Computed values

Within LAK, cubic Ti3Ag (Pm-3n, no. 223) is found to have a cell volume per atom of 17.5 A^3/atom. As measured, Ti3Ag (P4/mmm) has a volume of 17.31 Å³/atom (diffraction).